tetragonal magnesium fluoride by HSE06+D3 (remark: the highest polar mode's) → zone-center TO phonon frequency 464 1/cm
chalcopyrite silver gallium selenide by revPBE → bulk elastic modulus 45 GPa [measured: bulk modulus 59.8 GPa (chalcopyrite)]
pyrite FeS2 in Pa-3 by HSEsol → electronic dielectric constant 10.2 [measured: electronic permittivity 19.8 (298 K)]
Fe$_2$SnV in Fm-3m by HSE06+D3 → volume per atom 14 Å³/atom [measured: volume 13.23 Å³/atom (diffraction)]
BaO$_5$Sm$_2$Zn in Pnma by r2SCAN0 → unit-cell parameter a 12.509 Å, b-axis length 5.782 Å, c 7.182 Å [measured: a = 7.204, b = 12.588, c = 5.812 Å (orthorhombic green phase (BaY2CuO5 type), (Pbnm setting, x-ray powder Rietveld refinement, on the paper's own axes)]
monazite samarium phosphate by PBEsol → electronic dielectric constant 3.57
GeMnRu$_2$ in Fm-3m by rVV10 → E$_f$ -0.2 eV/atom
hexagonal GaInO$_3$, r2SCAN-optimized structure by B3LYP → theoretical E$_g$ 3.6 eV [measured: GaInO3 (β-Ga2O3 type, C2/m): band gap 3.3 eV (approximate)]
GaGd$_4$S$_9$Sb in Aea2 by PBEsol → Gd spin moment 6.88 μB
layered perovskite strontium orthotitanate by PBE0 → theoretical minimum direct band gap 4.50 eV
YCd4O(BO3)3 in Cm by LDA → E$_f$ -2.3 eV/atom
pyrite-type ruthenium diselenide by HSE06 → theoretical E$_g$ 1.4 eV [measured: band gap 0.9 eV]
AlB2-type tantalum diboride by BEEF-vdW → bulk elastic modulus 306 GPa [measured: bulk modulus 336.3 GPa (AlB2-type hexagonal, powder, equation of state from high-pressure X-ray diffraction)]
cubic zirconium carbide by PBE+D3 → unit-cell parameter a 4.673 Å [measured: a = 4.696 Å (cubic, 298 K)]
NdVO4 in I41/amd, on the r2SCAN structure by PBE0 (remark: 4f levels left out) → theoretical minimum direct band gap 5.29 eV [measured: optical gap 3.72 eV (at room temperature, by reflectance and optical absorption, on a single crystal)]
sphalerite-type cadmium selenide by PBE0 → theoretical E$_g$ 2.1 eV [measured: band gap 1.7 eV (zincblende, 300 K)]